- LaOI (space group P4/nmm, No. 129): PBE+D3(BJ) hole effective mass mh* harmonically averaged over directions 0.670 m_0
- Si (space group Pm-3m, No. 221), pressure: 10 GPa: DFT-PBE average volume per atom 14.9 Å^3/atom [experimental value: Si (Fd-3m) at ambient pressure: volume = 20.02 Å³/atom (diffraction)]
- Pt2GeSi (space group Pmn21, No. 31), [010] axis strained by +1.5%, remaining dimensions unchanged: DFT-PBEsol electronic DOS in a window of about ±0.2 eV centered on the Fermi energy 0.238 states/eV per atom, E_strained − E_unstrained 2.500 meV per atom, axial stress under uniaxial loading (tensile positive) 3.429 GPa
- Al2SeS (space group P-6m2, No. 187): PBE+D3(BJ) formation energy per atom -0.78 eV/atom